- KBa₂O₆Br [R3̄]: WC atomic volume 15.0 A^3/atom
- HfW₂Se₈ [P3̄m1]: rev-vdW-DF2 atomic volume 28.5 A^3/atom
- C6H8As2 [P21/c]: rVV10 atomic volume 10.8 A^3/atom
- GeIn4STe6 [P-3m1], -3% biaxial strain in the (0001) plane: rev-vdW-DF2 atomic volume 28.7 A^3/atom
- HfNi₂Zn [P4/mmm]: PBEsol atomic volume 13.6 A^3/atom
- La₄Ga₃ [R3̄]: PBEsol atomic volume 26.3 A^3/atom
- CrFe5Al2 [I4/mmm], -2.4% uniaxial strain along [001]: PBEsol atomic volume 10.9 A^3/atom
- body-centered cubic Ag, +1.2% uniaxial strain along [001]: MACE-MPA-0 (machine-learned potential) atomic volume 18.3 A^3/atom; vs measured: unstrained Ag (Fm-3m): volume = 17.06 Å³/atom (diffraction)
- Ga₂Al₆P₆BiSb [Cm]: GFN1-xTB (tight binding) atomic volume 23.7 A^3/atom
- Ti₆Y₂N [P3̄m1], at 4.5 GPa: CHGNet 0.3.0 (machine-learned potential) atomic volume 17.3 A^3/atom
- AgGaS2 [P3m1]: SCAN+rVV10 atomic volume 18.5 A^3/atom; vs measured: AgGaS2 (I-42d): volume = 21.30 Å³/atom (diffraction)
- Fe₂Pd₇ [P3̄1m]: PBEsol atomic volume 14.0 A^3/atom
- SnNb₂O₆ [C2/c], -2.4% uniaxial strain along [100]: PET-MAD-S 1.6 (machine-learned potential) atomic volume 12.9 A^3/atom; vs measured: unstrained SnNb2O6 (C2/c): volume = 12.87 Å³/atom (diffraction)
- Sr₄Ga₆O₁₂S [I4̄3m]: PET-OMat-S (machine-learned potential) atomic volume 19.1 A^3/atom
- ZnHfS3 [R-3], at 6 GPa: PBEsol atomic volume 18.2 A^3/atom
- Hg₂Pb₃S₃Se₂ [Imm2]: r2SCAN atomic volume 25.5 A^3/atom
- Al₂Ga₂S₅Se [C2], -0.75% biaxial strain in the (001) plane: PBEsol atomic volume 17.9 A^3/atom
- W2Si [P-31m], +2% biaxial strain in the (0001) plane: LDA atomic volume 17.4 A^3/atom
- rhombohedral perovskite KNbO₃: optPBE-vdW atomic volume 13.4 A^3/atom; vs measured: KNbO3 (P4mm): volume = 12.98 Å³/atom (diffraction)
- layered perovskite K₂SrTa₂O₇: r2SCAN atomic volume 14.4 A^3/atom; vs measured: volume = 14.42 Å³/atom (diffraction)
- RaCaScSbO6 [F-43m]: PET-MAD-S 1.6 (machine-learned potential) atomic volume 13.6 A^3/atom
- In₄Al₃P₅As₂ [R3m], at 6 GPa: PBEsol atomic volume 22.2 A^3/atom
- InAl₅As₃Bi₃ [P3m1]: HSE06 atomic volume 28.1 A^3/atom
- Pt5CuP [P4/mmm], -0.75% biaxial strain in the (001) plane: r2SCAN atomic volume 14.8 A^3/atom
- MoReGaC [P-3m1]: HSE06 atomic volume 13.1 A^3/atom
- CaTiCl₆ [R3̄]: SCAN+rVV10 atomic volume 24.4 A^3/atom
- Fe₃GeO₄ [I4̄2m], at 3 GPa: r2SCAN (remark: not the ground state) atomic volume 12.5 A^3/atom
- Al₂GeO [I4̄2d]: PBEsol atomic volume 15.7 A^3/atom
- ordered In₀.₈Ga₀.₂Sb [R3̄m], at 2 GPa: r2SCAN atomic volume 26.4 A^3/atom
- ScBi [Pm3̄m]: SCAN atomic volume 25.1 A^3/atom
- Sn [Cmcm], +1.5% biaxial strain in the (001) plane: r²SCAN+D3(BJ) atomic volume 38.4 A^3/atom; vs measured: unstrained Sn (I41/amd): volume = 27.05 Å³/atom (diffraction)
- Bi₂Sb₂SeTe₅ [Cm]: PET-MAD-S 1.6+D3(BJ) (machine-learned potential) atomic volume 32.8 A^3/atom